Computed values

Crystal, Symmetry, Case, Theory, Result, experimental value
monoclinic Pt2NiCd, "C2/m, no. 12", biaxially strained by +1% in the (010) plane, DFT-LDA, unit-cell parameter a 9.147 Å; cell parameter along the b axis 2.744 Å; unit-cell parameter c 4.762 Å; crystal density 15.96 g/cm3; avg. NN distance r_NN 2.665 Å; min. Pt–1NN distance 2.639 Å, -
tetragonal Pb3SnS4, "P4/mmm, no. 123", biaxially strained by +2.4% in the (110) plane, DFT (PBEsol), unit-cell parameter a 4.183 Å; unit-cell parameter c 12.04 Å; crystal density 6.847 g/cm3; strain along the (110) plane normal -0.481 %, -
alpha-germanium monotelluride, "R3m, no. 160", -, DFT (PBEsol), unit-cell parameter a 4.162 Å; unit-cell parameter c 10.47 Å; crystal density 6.351 g/cm3; avg. NN distance r_NN 2.833 Å; min. Ge–1NN distance 2.833 Å; first-shell Ge bond distance (max.) 3.120 Å, "a = 4.162, c = 10.672 Å (polycrystal, 295 K, XRD), density 6.19 g/cm³ (298 K)"
tetragonal CuTlSn2As4, "I-4, no. 82", P = 3 GPa, DFT (PBE), unit-cell parameter a 5.959 Å; unit-cell parameter c 11.87 Å; crystal density 6.341 g/cm3; avg. NN distance r_NN 2.476 Å; mean distance between the copper site and the 4 closest atoms 2.370 Å, -
monoclinic In6AlAs7, "Cm, no. 8", +1.6% uniaxial deformation along [100], r2SCAN meta-GGA, unit-cell parameter a 18.92 Å; cell parameter along the b axis 4.251 Å; unit-cell parameter c 10.46 Å; crystal density 5.305 g/cm3; avg. NN distance r_NN 2.594 Å; min. In–1NN distance 2.634 Å, -
orthorhombic In2TeS, "Ima2, no. 46", -, DFT (PBE), unit-cell parameter a 6.903 Å; cell parameter along the b axis 8.468 Å; unit-cell parameter c 8.352 Å; crystal density 5.296 g/cm3; avg. NN distance r_NN 2.835 Å, -
trigonal MgZn3O4, "P3m1, no. 156", biaxially strained by +1.6% in the (0001) plane, r2SCAN meta-GGA, unit-cell parameter a 3.303 Å; unit-cell parameter c 10.17 Å; crystal density 4.912 g/cm3; avg. NN distance r_NN 1.984 Å; min. Zn–1NN distance 1.986 Å; first-shell Zn bond distance (max.) 2.002 Å, -
tetragonal Sr2TiRuO6, "P4/mmm, no. 123", biaxially strained by +3% in the (001) plane, DFT (PBE), unit-cell parameter a 5.783 Å; unit-cell parameter c 3.829 Å; crystal density 5.449 g/cm3; avg. NN distance r_NN 2.136 Å; min. Ru–1NN distance 1.915 Å; first-shell Ru bond distance (max.) 2.063 Å, -
orthorhombic LaNi3Si2, "Imma, no. 74", -, DFT (PBE), unit-cell parameter a 6.663 Å; cell parameter along the b axis 9.681 Å; unit-cell parameter c 5.522 Å, -
molybdenum trisulphide, -, "atomically thin sheet, uniaxial Δa/a_0 = +1.5%, with a the shortest lattice vector", DFT (PBE), unit-cell parameter a 4.497 Å; avg. NN distance r_NN 2.198 Å; min. S–1NN distance 2.115 Å; first-shell S bond distance (max.) 2.863 Å, -
TiPS3, R-3, +1% biaxial strain in the (0001) plane, PBE+D3(BJ), unit-cell parameter a 5.921 Å; unit-cell parameter c 18.08 Å; crystal density 3.177 g/cm3; avg. NN distance r_NN 2.152 Å; min. P–1NN distance 2.067 Å; first-shell P bond distance (max.) 2.205 Å, -
trigonal FeCoPd, "P3m1, no. 156", -, DFT (PBEsol), unit-cell parameter a 2.631 Å; unit-cell parameter c 6.180 Å; crystal density 9.918 g/cm3; avg. NN distance r_NN 2.484 Å, -
Fe3Co, Cmmm, +3% uniaxial strain along [010], DFT (PBE), unit-cell parameter a 2.801 Å; cell parameter along the b axis 4.150 Å; unit-cell parameter c 8.036 Å; crystal density 8.050 g/cm3; avg. NN distance r_NN 2.443 Å; min. Fe–1NN distance 2.436 Å, -
cubic titanium orthosilicate, "F-43m, no. 216", P = 4 GPa, DFT (PBEsol), unit-cell parameter a 7.823 Å; crystal density 1.941 g/cm3; avg. NN distance r_NN 1.638 Å; min. Ti–1NN distance 1.777 Å; first-shell Ti bond distance (max.) 1.777 Å; volume change -3.178 %, -
rhombohedral SbI3, R-3, -, PBE+D3(BJ), unit-cell parameter a 7.387 Å; unit-cell parameter c 20.47 Å; crystal density 5.175 g/cm3; avg. NN distance r_NN 3.017 Å; min. Sb–1NN distance 3.017 Å; first-shell Sb bond distance (max.) 3.049 Å, "a = 7.505, c = 20.966 Å (rhombohedral, 300 K, hexagonal setting, synchrotron powder XRD), density 4.917 g/cm³ (hexagonal, 290 K)"
orthorhombic Tm4Tb2Ni2Ga, "Immm, no. 71", -, DFT (PBE), unit-cell parameter a 9.168 Å; cell parameter along the b axis 9.495 Å; unit-cell parameter c 9.867 Å, -
rhombohedral La2SbBi, "R-3m, no. 166", -, DFT (PBEsol), unit-cell parameter a 4.597 Å; unit-cell parameter c 22.52 Å; crystal density 7.354 g/cm3; avg. NN distance r_NN 3.241 Å, -
Zr3Sn, Fm-3m, +1.5% uniaxial strain along [111], DFT (PBEsol), unit-cell parameter a 7.007 Å; crystal density 7.579 g/cm3; avg. NN distance r_NN 3.018 Å; min. Sn–1NN distance 3.026 Å; first-shell Sn bond distance (max.) 3.057 Å; average strain perpendicular to the loading direction -0.421 %, -
Bi2Sb4SeTe8, Cm, -, r2SCAN+D3(BJ), unit-cell parameter a 22.32 Å; cell parameter along the b axis 4.292 Å; unit-cell parameter c 11.43 Å; crystal density 6.756 g/cm3; avg. NN distance r_NN 2.991 Å; lattice angle β of the conventional cell 115.8 °, -
monoclinic Al2B3N5, "C2, no. 5", biaxially strained by -1.5% in the (001) plane, DFT (PBEsol), unit-cell parameter a 8.462 Å; cell parameter along the b axis 3.897 Å; unit-cell parameter c 6.043 Å; crystal density 3.522 g/cm3; avg. NN distance r_NN 1.630 Å; min. Al–1NN distance 1.827 Å, -
monoclinic Cd4SeTe3, "Pm, no. 6", -, DFT (PBEsol), unit-cell parameter a 7.405 Å; cell parameter along the b axis 4.523 Å; unit-cell parameter c 7.824 Å; crystal density 5.776 g/cm3; avg. NN distance r_NN 2.727 Å; lattice angle β of the conventional cell 90.04 °, -
tetragonal lead-tin yellow type I, "P4_2/mbc, no. 135", P = 4 GPa, DFT (PBE), unit-cell parameter a 8.680 Å; unit-cell parameter c 6.380 Å; crystal density 8.250 g/cm3; avg. NN distance r_NN 2.123 Å; min. Pb–1NN distance 2.223 Å; first-shell Pb bond distance (max.) 2.322 Å, "Pb2SnO4 (tetragonal, P42/mbc) at ambient pressure: a = 8.738, c = 6.313 Å"
tetragonal Sr2BiTaO6, "P4/mmm, no. 123", P = 6 GPa, DFT (PBE), unit-cell parameter a 4.213 Å; unit-cell parameter c 8.422 Å; crystal density 7.345 g/cm3; avg. NN distance r_NN 2.222 Å; min. Bi–1NN distance 2.106 Å; first-shell Bi bond distance (max.) 2.291 Å, -
monoclinic Sn4S2SeTe, "C2/m, no. 12", biaxially strained by +1% in the (100) plane, r2SCAN meta-GGA, unit-cell parameter a 13.95 Å; cell parameter along the b axis 4.292 Å; unit-cell parameter c 7.395 Å; crystal density 5.675 g/cm3; avg. NN distance r_NN 2.943 Å; min. Te–1NN distance 3.104 Å, -
trigonal Sn3S2Se, "P-3m1, no. 164", +0.5% uniaxial deformation along [11-20], DFT (PBEsol), unit-cell parameter a 4.114 Å; unit-cell parameter c 10.04 Å; crystal density 5.618 g/cm3; avg. NN distance r_NN 2.892 Å; min. S–1NN distance 2.878 Å; first-shell S bond distance (max.) 2.884 Å, -
trigonal Sc2TaNbN4, "P3m1, no. 156", P = 2.5 GPa, DFT (PBE), unit-cell parameter a 3.078 Å; unit-cell parameter c 21.18 Å; crystal density 8.024 g/cm3; avg. NN distance r_NN 2.200 Å; min. Nb–1NN distance 2.139 Å; first-shell Nb bond distance (max.) 2.267 Å, -
cubic Pb2AlBiO6, "Fm-3m, no. 225", P = 4 GPa, r2SCAN meta-GGA, unit-cell parameter a 7.936 Å; crystal density 9.919 g/cm3; avg. NN distance r_NN 2.097 Å; min. Pb–1NN distance 2.807 Å; first-shell Pb bond distance (max.) 2.807 Å; volume change -2.347 %, -
monoclinic PtCu3Al6, "Pm, no. 6", -1% uniaxial deformation along [001], DFT (PBEsol), unit-cell parameter a 5.028 Å; cell parameter along the b axis 4.169 Å; unit-cell parameter c 7.095 Å; crystal density 6.114 g/cm3; avg. NN distance r_NN 2.468 Å; min. Pt–1NN distance 2.481 Å, -
monoclinic Li2V3InO8, "C2/m, no. 12", -, PBE+U, unit-cell parameter a 10.29 Å; cell parameter along the b axis 6.054 Å; unit-cell parameter c 6.319 Å; lattice angle β of the conventional cell 124.8 °, -
hexagonal PdCo5, "P-6m2, no. 187", biaxially strained by -1.2% in the (11-20) plane, DFT (PBE), unit-cell parameter a 2.554 Å; unit-cell parameter c 12.15 Å; crystal density 9.591 g/cm3; avg. NN distance r_NN 2.451 Å; min. Pd–1NN distance 2.554 Å; first-shell Pd bond distance (max.) 2.649 Å, -
tetragonal CaSn2ZnO4, "P4mm, no. 99", P = 2 GPa, r2SCAN+rVV10, unit-cell parameter a 3.904 Å; unit-cell parameter c 7.507 Å; crystal density 5.905 g/cm3; avg. NN distance r_NN 2.121 Å; mean distance between the calcium site and the 4 closest atoms 2.248 Å, -
tetragonal Cu6TaVSe8, "P-4m2, no. 115", biaxially strained by +2% in the (001) plane, DFT (PBEsol), unit-cell parameter a 8.018 Å; unit-cell parameter c 5.515 Å; crystal density 5.830 g/cm3; avg. NN distance r_NN 2.396 Å; min. Cu–1NN distance 2.392 Å; first-shell Cu bond distance (max.) 2.451 Å, -